First-principles data

Formula & Symmetry & Case & Theory & Remark & Result & lab value \\
\hline
rhombohedral CdBi$_2$S$_4$ & R$\bar{3}$m & - & rev-vdW-DF2 & - & polycrystalline shear modulus in the Voigt-Reuss-Hill approximation 22.20 GPa; Young's modulus E in the Hill approximation 56.24 GPa; C11 93.55 GPa; C12 35.98 GPa; C13 23.43 GPa & - \\
tetragonal MoPdNi$_2$Ge$_2$ & P4mm & - & BLYP & - & near-Fermi-level density of states (DOS, window half-width ≈ 0.2 eV) 0.829 states/eV per atom & - \\
orthorhombic CdPb$_4$SeTe$_4$ & Imm2 & - & HSE06 & - & formation enthalpy -0.48 eV atom⁻¹ & - \\
monoclinic Y$_6$AsBi$_3$Sb$_2$ & C2 & ε_[100] = +1.5%, uniaxial & PBEsol & - & theoretical bandgap energy 0.00 eV & - \\
PdCu4Sn & F-43m & - & SCAN & - & near-Fermi-level density of states (DOS, window half-width ≈ 0.2 eV) 0.473 states/eV per atom & - \\
cubic perovskite AgNiF$_3$ & - & - & PBEsol+DMFT & - & max. long-lived d moment (PM state) 1.928 μ_B; maximum equal-time d-shell moment 1.946 μ_B & - \\
Ti6Bi2O & C2/m & - & r2SCAN & - & near-Fermi-level density of states (DOS, window half-width ≈ 0.2 eV) 0.844 states/eV per atom & - \\
Heusler VRu$_2$Ga & - & - & PET-MAD-S 1.6 (machine-learned potential) & - & volume per atom 13.4 Å³/atom & - \\
Br$_6$Cs$_2$KY & Fm$\bar{3}$m, cubic & +1.2% (001) biaxial strain & HSE06 & - & theoretical E$_g$^dir 5.409 eV; strain energy per atom 1.174 meV/atom; half-trace of the in-plane stress tensor (compression negative) 0.388 GPa & - \\
monoclinic C$_{10}$H$_4$Br$_4$N$_2$ & Cc & 2 GPa & HSE06+D3(BJ) & - & theoretical bandgap energy 4.03 eV & - \\
rhombohedral Pb$_4$SnS$_2$Se$_3$ & R$\bar{3}$m & under biaxial strain of +1% in the (0001) plane & r2SCAN & - & volume per atom 28.2 Å³/atom & - \\
GaAlNAs & P3m1 & - & PBEsol & - & volume per atom 16.5 Å³/atom & - \\
NaCl-type cadmium selenide & - & uniaxial [001] strain of +1.5%, laterally clamped & MS2 & - & near-Fermi-level density of states (DOS, window half-width ≈ 0.2 eV) 0.223 states/eV per atom; mean Fermi velocity ⟨v$_F$⟩ 3.387 10⁵ m/s; strain energy per atom 1.727 meV/atom; σ (uniaxial, tension positive) 1.625 GPa & - \\
Ti2MnFeIr2Al2 & P-4m2 & - & LDA & - & volume per atom 12.8 Å³/atom & - \\
trigonal TaW$_2$S$_4$Se$_2$ & P3m1 & - & rev-vdW-DF2 & - & formation enthalpy -0.86 eV atom⁻¹ & - \\
monoclinic Cd$_2$Zr$_3$O$_8$ & C2/m & - & HSE06 & - & shortest O–neighbor distance in the first coordination shell 2.048 Å; longest O bond length in the first coordination shell 2.384 Å & - \\
rhombohedral CaLa$_2$PbO$_6$ & R$\bar{3}$ & - & N12 & - & effective mass of electrons 0.77 m0 & - \\
AlGa4NP4 & R3m & - & HISS & - & theoretical bandgap energy 1.38 eV & - \\
Y4Zn4AlPb & P4/m & - & HSE06 & - & theoretical bandgap energy 0.00 eV & - \\
cubic HfFe$_4$Pd & F$\bar{4}$3m & - & RPA@PBEsol & doubtful: it includes the strain energy of another functional's geometry & formation enthalpy -0.20 eV atom⁻¹ & - \\
monoclinic TlInCl$_6$ & C2 & - & rev-vdW-DF2 & - & volume per atom 27.3 Å³/atom & - \\
rhombohedral CaFeSb$_2$O$_6$ & R3 & - & r2SCAN & - & crystal density 5.247 g/cm³; average distance from each atom to its closest neighbor 2.029 Å; lattice parameter along the a axis 5.409 Å; lattice parameter c 16.32 Å; mean distance d$_{avg}$ of the 6 nearest atoms from the Sb site 2.260 Å & - \\
rhombohedral tantalum disulfide & R$\bar{3}$m & - & rev-vdW-DF2 & - & volume per atom 19.4 Å³/atom & TaS2 (Fmm2): volume = 35.06 Å³/atom (diffraction) \\
monoclinic Cu$_2$MgSnS$_2$Se$_2$ & C2 & - & r2SCAN & - & hole effective mass (harmonic mean over directions) 0.309 m0 & - \\